{"compound": "MnCaF6(100) surface", "space_group": "C2/m", "system": "11.7 Å thin film", "method": "HSEsol", "electron affinity [eV]": 5.58}
{"compound": "LiBiF4", "space_group": "I41/a", "system": "(101) surface, 9.6 Å film", "method": "r²SCAN", "electron affinity [eV]": 1.59}
{"compound": "Rb2LiAlF6", "space_group": "P-3m1", "system": "(11-20) surface, 8.8 Å film", "method": "sX-LDA", "electron affinity [eV]": 1.74}
{"compound": "Bi2SbGaTe6", "space_group": "Pm", "system": "nanosheet, 1L", "method": "MS-B86bl", "electron affinity [eV]": 4.72}
{"compound": "SnS(100) surface", "space_group": "I4/m", "system": "11.1 Å thin film", "measured": "SnS (orthorhombic (GeS-type, Pnma)): electron affinity 3.78 eV ((100) face, photoemission plus optical absorption)", "method": "r²SCAN", "electron affinity [eV]": 3.83}
{"compound": "AlSiP3(100) surface", "space_group": "Pnma", "system": "8.8 Å thin film", "method": "PBEsol+D3(BJ)", "remark": "doubtful: the cells may differ in a second way, such as a distortion that only some of them made, so their differences needn't come from the stated change", "electron affinity [eV]": 4.38}
{"compound": "Cs2MgCl4", "space_group": "I4/mmm", "system": "(100) surface, 7.6 Å film", "method": "LDA", "electron affinity [eV]": 1.40}
{"compound": "Sr2PdO3", "space_group": "Immm", "system": "(010) surface, 8.0 Å film", "method": "r²SCAN", "electron affinity [eV]": 3.03}
{"compound": "Zn2Pb3S5(010) surface", "space_group": "C2/m", "system": "6.1 Å thin film", "method": "GGA-PBEsol", "electron affinity [eV]": 4.30}
{"compound": "MnTl2Cl2Br4(101) surface", "space_group": "I4/mmm", "system": "11.4 Å thin film", "method": "GGA-PBEsol", "electron affinity [eV]": 5.66}
{"compound": "GaAuTe3(010) surface", "space_group": "P-1", "system": "12.8 Å thin film", "method": "GGA-PBEsol", "electron affinity [eV]": 4.60}
{"compound": "SrSiO3(010) surface", "space_group": "Pna21", "system": "16.9 Å thin film", "method": "r²SCAN+D3(BJ)-ATM", "electron affinity [eV]": 1.14}
{"compound": "CuInO3", "space_group": "R3m", "system": "(11-20) surface, 5.1 Å film", "method": "GGA-PBEsol", "electron affinity [eV]": 5.58}
{"compound": "Sn2SrAs2(11-20) surface", "space_group": "R-3m", "system": "6.3 Å thin film", "method": "HISS+SOC", "electron affinity [eV]": 3.04}
{"compound": "Cs2MoOF5", "system": "(100) film, about 10 Å thick ({110} on the underlying cubic axes), with Cl for the outermost F", "method": "vdW-DF-cx", "electron affinity [eV]": 4.24}
{"compound": "Ag2SrGeS4(001) surface", "space_group": "I222", "system": "7.6 Å thin film", "method": "r²SCAN+SOC", "electron affinity [eV]": 3.59}